Formula; Symmetry; Case; Functional; Cell volume per atom [A^3/atom]; expt.
Y3Hf(PO4)4; P1; -; r2SCAN meta-GGA; 11.1; -
alpha-MoNiO4; C2/m, No. 12; -; r2SCAN meta-GGA; 12.1; -
IrZn4; I4/m; -; DFT (PBEsol); 13.6; -
Heusler GaTaNi2; -; -; r2SCAN meta-GGA; 13.0; volume = 13.05 Å³/atom (diffraction)
In2MgGeN4; Pmn21, No. 31; -; optB86b-vdW; 13.8; -
ZnTb16P15; Im-3m, No. 229; -; r2SCAN meta-GGA; 23.2; -
half-Heusler PbAuHo; -; -; r2SCAN meta-GGA; 25.7; volume = 25.27 Å³/atom (diffraction)
FeSn2; I4/mcm; -; r2SCAN meta-GGA; 19.2; volume = 18.97 Å³/atom (diffraction)
Sn3NaTe4; Cmmm, No. 65; -; r2SCAN+rVV10; 30.7; -
Cu16HoBa7O16; I-42m, No. 121; -; r2SCANh; 16.0; -
FeAsTe; P21/c; -; r2SCAN+rVV10; 17.7; -
Sr23ScSn4O32; Cmmm; -; r2SCANh; 17.1; -
AlCdSbTe; R3m, No. 160; spin polarization neglected; r2SCAN+rVV10; 31.6; -
Sc3SiTe2; C2/m, No. 12; -; r2SCAN+rVV10; 23.6; -
PaB12; Fm-3m; -; r2SCAN+rVV10; 8.1; -
Ta2BaO6; Pbam, No. 55; -; HSEsol; 13.5; -
BaSi2; I41/amd, No. 141; -; r2SCAN meta-GGA; 25.9; BaSi2 (P-3m1): volume = 25.20 Å³/atom (diffraction)
TcPd15Se32; P-1, No. 2; -; r2SCAN meta-GGA; 20.8; -
Ag3Tm3Sb4; I-43d, No. 220; -; r2SCAN meta-GGA; 23.8; -
SnPd2K; R-3m, No. 166; -; r2SCAN meta-GGA; 26.8; -
Mn7Si3O14; P21; -; r2SCAN+U; 11.5; -
TiPbO4; Cmmm, No. 65; -; HSE06 hybrid DFT; 12.0; -
W2HfO8; C2/c, No. 15; -; HSEsol; 12.4; -
PdCuKSe5; P21/m, No. 11; -; r2SCAN meta-GGA; 24.9; -
SiSe; Cmc21, No. 36; -; r2SCAN+rVV10; 24.4; -
Pd6YCa; P4/mmm, No. 123; -; r2SCAN meta-GGA; 17.2; -
Ti2SnC MAX phase; P63/mmc; -; r2SCAN meta-GGA; 14.9; -
WBi2O6; Aea2, No. 41; -; r2SCAN+rVV10; 13.6; WBi2O6 (Pca21): volume = 13.55 Å³/atom (diffraction)
Nb5Si3; I4/mcm; -; r2SCAN meta-GGA; 16.1; volume = 16.03 Å³/atom (diffraction)
SmCsSiS4; P212121, No. 19; -; HSE06 hybrid DFT; 28.2; volume = 27.34 Å³/atom (diffraction)
BiNi6Y12; Im-3, No. 204; -; r2SCAN meta-GGA; 24.6; -
Au6Cu5; Immm, No. 71; -; r2SCAN meta-GGA; 15.3; -